| Crystal | Symmetry | System | measured | Method | Remark | Result |
|---|---|---|---|---|---|---|
| lithium chloride | Fm-3m, no. 225 | at 3 GPa | - | LDA | - | effective mass of electrons 0.40 m_0 |
| spinel zinc ferrite | - | spins ferromagnetic | ZnFe2O4 (Fd-3m): ordered moment 4 μB (for Fe, 4.2 K) | PBE+U | doubtful | largest atomic spin magnetic moment 4.154 Bohr magnetons |
| Ge5Ta3 | Pmmm, no. 47 | - | - | PBEsol+SOC | - | DOS within ~0.2 eV of EF 0.492 states/eV per atom |
| AgBiP2Se6 | - | atomically thin sheet, +1.5% biaxial strain in its plane | - | revPBE+D3(BJ) | - | ionisation energy 5.57 eV |
| CGeSn2 | Pmn2_1, no. 31 | - | - | PBEsol+D3 | doubtful: it includes the strain energy of another functional's geometry | E_f 0.53 eV atom⁻¹ |
| ordered Sc0.75In0.25N | C2/m, no. 12 | -0.5% biaxial strain in the (001) plane | - | revPBE | - | directional harmonic mean hole mass ⟨1/mh*⟩⁻¹ 0.590 m_0 |
| bismuth oxytelluride | I4/mmm, no. 139 | - | - | PBE | - | DOS within ~0.2 eV of EF 0.050 states/eV per atom |
| Nb2WCN2 | P3m1 | - | - | PBEsol | - | unit-cell parameter a 2.924 Å; c-axis length 8.567 Å; D_calc 10.73 g/cm³; mean nearest-neighbour (NN) spacing 2.189 Å |
| Al3O6Y | C2/m, no. 12 | - | - | PBE | - | V/N 11.7 Å3/atom |
| LiCo2 | P63/mmc | spins ferromagnetic | - | PBEsol | - | V/N 11.8 Å3/atom |
| ordered Cd0.5Mg0.5Se | P3m1, no. 156 | - | - | r2SCAN+SOC | doubtful: it includes the strain energy of another functional's geometry | E_f -1.11 eV atom⁻¹ |
| Ir2O5Sr2 | P4/mmm, no. 123 | - | - | PBEsol | doubtful | DOS within ~0.2 eV of EF 0.650 states/eV per atom |
| HfSi5C6 | R3 | - | - | PBE | - | computed electronic band gap 1.35 eV |
| β-MnNi | - | - | a = 2.97 Å (β, cubic, powder, precipitate isolated from aged Fe-Ni-Mn martensite, X-ray diffraction) | PBEsol | - | unit-cell parameter a 2.874 Å; D_calc 7.945 g/cm³; mean nearest-neighbour (NN) spacing 2.489 Å; min. Ni–1NN distance 2.489 Å; longest Ni–neighbour distance in the first coordination sphere 2.489 Å |
| GeSSe | P3m1 | - | - | PBE+D3(BJ) | - | C44 12.49 GPa |
| CsCl-type thallium bromide | Pm-3m, no. 221 | on the lattice of TlI | unstrained TlBr (CsCl type, Pm-3m): band gap 2.7 eV (approximate) | PBE | - | computed electronic band gap 2.12 eV |
| Au3CdNiSe4 | P-43m | on the lattice of Ag3CdNiSe4 | - | PBE | - | net spin moment 0.09 Bohr magnetons per atom |
| BaN2 | C2/c | -2.4% uniaxial strain along [100] | unstrained BaN2 (C2/c): volume 18.37 Å³/atom (295 K, diffraction) | PET-OMat-S (machine-learned potential) | - | V/N 19.2 Å3/atom |
| AgPt | P4/mmm, no. 123 | - | - | r2SCAN | doubtful: it includes the strain energy of another functional's geometry | E_f 0.01 eV atom⁻¹ |
| HfSi2N4 | P21/m | - | - | HSE06@PBE | - | computed electronic band gap 3.58 eV |
| AsCu6SbSe8 | Amm2, no. 38 | +1.5% biaxial strain in the (001) plane | - | r2SCAN+D4 | - | computed electronic band gap 0.00 eV |
| CN2Nb4 | I4/mmm, no. 139 | +1.5% biaxial strain in the (001) plane | - | PET-OMAD-S (machine-learned potential) | - | energy difference ΔE with respect to the unstrained lattice 8.892 meV per atom; mean in-plane stress (negative in compression) 7.725 GPa |
| Ga3AlN4 | Pm | at 15 GPa | Al0.25Ga0.75N (alloy, amorphous): optical gap 4.1 eV (film, from transmission cutoff near 300 nm, UV-visible transmission) | HSE06@PBE | - | computed electronic band gap 4.32 eV |
| selenium | P3_121, no. 152 | +1% uniaxial strain along [0001] | unstrained Se (hexagonal selenium, P3121): band gap 1.8 eV (quoted experimental value) | r2SCAN+D3(BJ) | doubtful: it relaxed to a cell whose proportions differ from the given one's by over 8% | computed electronic band gap 1.02 eV |